At the PET-MAD-S 1.6 (machine-learned potential) level, dilithium disulfide (P-6m2, no. 187) shows a V/N of 17.0 Å³ per atom.
According to DFT (PBEsol), Al<sub>6</sub>Os<sub>3</sub>Ti<sub>2</sub>Hf (Imm2, no. 44) has a V/N of 14.7 Å³ per atom.
According to r2SCAN meta-GGA, GaTlMg<sub>2</sub>Li<sub>2</sub>O<sub>6</sub> (C2, no. 5) (+1.5% isotropic strain within the (001) plane) has a V/N of 10.1 Å³ per atom.
According to rMS-RPBEl, LaTiAs2 (R-3m) has a V/N of 22.5 Å³ per atom.
According to r2SCAN meta-GGA, Nb<sub>2</sub>ZrHfGe<sub>2</sub> (I4mm, no. 107) has a V/N of 18.4 Å³ per atom.
At the DFT (PBEsol) level, Cd<sub>2</sub>RaSb<sub>2</sub> (P-3m1, no. 164) shows a V/N of 32.7 Å³ per atom.
At the r2SCAN+SOC level, molybdenum(VI) sulfide (Imma, no. 74) (-2% isotropic strain within the (001) plane) shows a V/N of 19.1 Å³ per atom.
At the DFT (PBEsol) level, SnAg<sub>3</sub>Ca<sub>2</sub> (R-3m, no. 166) shows a V/N of 22.1 Å³ per atom.
At the r2SCAN+D3(BJ)-ATM level, A15 IrTi<sub>3</sub> shows a V/N of 15.4 Å³ per atom. Experiment gives it a volume of 15.71 Å³/atom (diffraction).
According to MACE-MPA-0 (machine-learned potential), Cd<sub>4</sub>SSe<sub>3</sub> (Cm, no. 8) has a V/N of 29.2 Å³ per atom.
According to MACE-MPA-0 (machine-learned potential), Al<sub>4</sub>NbTa<sub>3</sub> (Pm, no. 6) has a V/N of 16.4 Å³ per atom.
According to HSE06 hybrid DFT, ordered In0.5Ga0.25Al0.25P (P3m1) has a V/N of 23.0 Å³ per atom.
At the DFT (PBEsol) level, ZnInHf (P4/nmm, no. 129) shows a V/N of 20.2 Å³ per atom.
At the optPBE-vdW level, Cu<sub>4</sub>Ni (I4/m, no. 87) (-1.2% isotropic strain within the (001) plane) shows a V/N of 11.8 Å³ per atom.
At the MACE-MPA-0 (machine-learned potential) level, In<sub>2</sub>ZnY (C2/m, no. 12) shows a V/N of 23.1 Å³ per atom.
At the DFT-LDA level, MgHg3Te4 (P3m1) shows a V/N of 33.3 Å³ per atom.
At the r2SCAN meta-GGA level, WTaTi<sub>2</sub>N<sub>2</sub> (P4mm, no. 99) shows a V/N of 12.3 Å³ per atom.
At the DFT-LDA level, GeSi<sub>2</sub> (I4<sub>1</sub>/amd, no. 141) (+1.6% isotropic strain within the (001) plane) shows a V/N of 20.9 Å³ per atom.
According to DFT (PBEsol), InAl3N4 (R3m) (+1.2% biaxial strain in the (0001) plane) has a V/N of 11.9 Å³ per atom.
At the r2SCAN meta-GGA level, ZnNaCs<sub>2</sub>F<sub>6</sub> (Fm-3m, no. 225) (P = 4 GPa) shows a V/N of 15.3 Å³ per atom.
At the MACE-MPA-0 (machine-learned potential) level, ordered CdS0.25Se0.25Te0.5 (R3m) shows a V/N of 32.5 Å³ per atom.
According to r2SCAN meta-GGA, GaIn<sub>4</sub>P<sub>2</sub>Sb<sub>3</sub> (R3m, no. 160) has a V/N of 30.0 Å³ per atom.
At the PET-OMat-S+D3(BJ) (machine-learned potential) level, ordered BeHg0.5Zn0.5S2 (P3m1) shows a V/N of 17.9 Å³ per atom.
At the HSE06 hybrid DFT level, niobium disilicide (Cmcm, no. 63) shows a V/N of 14.8 Å³ per atom. When NbSi2 (P6222) is measured, the volume is 14.60 Å³/atom (diffraction).
According to r2SCAN meta-GGA, BaPtCuZn (R3m) has a V/N of 23.0 Å³ per atom.
According to DFT-LDA, CuAgLaSr (F-43m, no. 216) has a V/N of 24.3 Å³ per atom.
At the HSE06 hybrid DFT level, NiAu3 (P4/mmm) (-3% biaxial strain in the (001) plane) shows a V/N of 15.6 Å³ per atom.
At the DFT (PBEsol) level, Al<sub>3</sub>PtWTi (Amm2, no. 38) shows a V/N of 14.9 Å³ per atom.
According to MACE-MPA-0 (machine-learned potential), In3Ga2P2Sb3 (C2) has a V/N of 29.3 Å³ per atom.
At the SevenNet-0 (machine-learned potential) level, IrNbHfTi (F-43m, no. 216) shows a V/N of 17.2 Å³ per atom.
At the PET-OMat-S (machine-learned potential) level, Ba2BiSbO6 (C2/m) (+3% uniaxial strain along [100]) shows a V/N of 16.5 Å³ per atom. In the lab, unstrained Ba2BiSbO6 (C2/m) shows a volume of 15.54 Å³/atom (diffraction).
At the r2SCAN meta-GGA level, η-Ti<sub>3</sub>N<sub>2</sub> (P = 10 GPa) shows a V/N of 10.7 Å³ per atom.